Calculations on LaNiGa3 [Cmmm, no. 65] with r²SCAN yield a cell volume per atom of 20 Å^3/atom. With r²SCAN, we obtain for RbY2AsS2 [P-3m1] a volumetric mass density of 4.18 g cm⁻³, a formation energy with respect to competing phases of 6 meV atom⁻¹ and an atomisation energy per atom of 5.00 eV atom⁻¹. With r²SCAN+rVV10, we obtain for Li2BaMg2Si2 [R-3m] a cell volume per atom of 22 Å^3/atom. Experiment gives it a volume of 22.52 Å³/atom (293 K, diffraction). Calculations on C15 YRh2 with r²SCAN yield a ΔEf of -0.8 eV atom⁻¹. In experiments on it, the formation enthalpy is -196 kJ/mol (by direct-synthesis calorimetry). Calculations on Li3TaO4 [Pmn21, no. 31] with r²SCAN yield a cell volume per atom of 11 Å^3/atom. When Li3TaO4 (C2/c) is measured, the volume is 9.43 Å³/atom (293 K, diffraction). Calculations on BaLaAlTiO6 [P4mm, no. 99] with r²SCAN yield a ΔEf of -3.5 eV atom⁻¹. Calculations on the (10-14) surface plane of KBe2(BO3)F2 [R32, no. 155] with r²SCAN yield a specific surface energy of 0.5 J m-2. With HSE06+D3, we obtain for Cs4Zn3As2S2 [Pccm, no. 49] a cell volume per atom of 28 Å^3/atom. Calculations on the (0001) surface plane of Ti11H4 [R-3m, no. 166] with r²SCAN yield a specific surface energy of 1.0 J m-2. Calculations on YAgScGaO5 [P31m, no. 157] with r²SCAN yield a rigidity modulus of 42 GPa and a Young's modulus of 116 GPa. Calculations on Ni8P [Cmmm, no. 65] with LDA yield a cell volume per atom of 10 Å^3/atom. Calculations on CaAgSF [Pccm] with r²SCAN+rVV10 yield a cell volume per atom of 17 Å^3/atom. Calculations on the (1 1 -3) surface plane of Li4Hg2Al2SiS9 [C2, no. 5] with r²SCAN yield a specific surface energy of 0.5 J m-2. With r²SCAN, we obtain for GaZr3Sn3NbTe4 [C2, no. 5] a ΔEf of -0.6 eV atom⁻¹. Calculations on Rb2Na4Ba6Sr3Te12 [P4/mmm, no. 123] with vdW-DF-cx yield a net magnetization of 0.0 μB/atom. Calculations on ErY16Ni15O55F [R3m, no. 160] with r²SCAN+U yield a cell volume per atom of 11 Å^3/atom. Calculations on Sc6B8NF [R3m, no. 160] with r²SCAN yield a cell volume per atom of 11 Å^3/atom. With r²SCAN, we obtain for PdSO4 [C2/c, no. 15] a cell volume per atom of 14 Å^3/atom. Calculations on the (10-2) surface of LiAc2AgO4 [P21] with r²SCAN yield a specific surface energy of 0.9 J m-2. With r²SCAN, we obtain for the (0 1 0) surface plane of Mn4AlB4 [Immm, no. 71] an electron work function of 4.1 eV. With r²SCAN, we obtain for Zr30CoIn4CBi18 [P31m] a calculated E_gap of 0.0 eV. With HSE06, we obtain for SiO2 [P-1] a calculated E_gap of 7.5 eV. In experiments on SiO2 (phase not stated), the band gap is 9.0 eV (indirect). With r²SCAN, we obtain for Ca5O4Te [P21/m, no. 11] a net magnetization of 0.0 μB/atom. Calculations on TiSi2O6 [Pbca, no. 61] with r²SCAN yield a ΔEf of -3.1 eV atom⁻¹.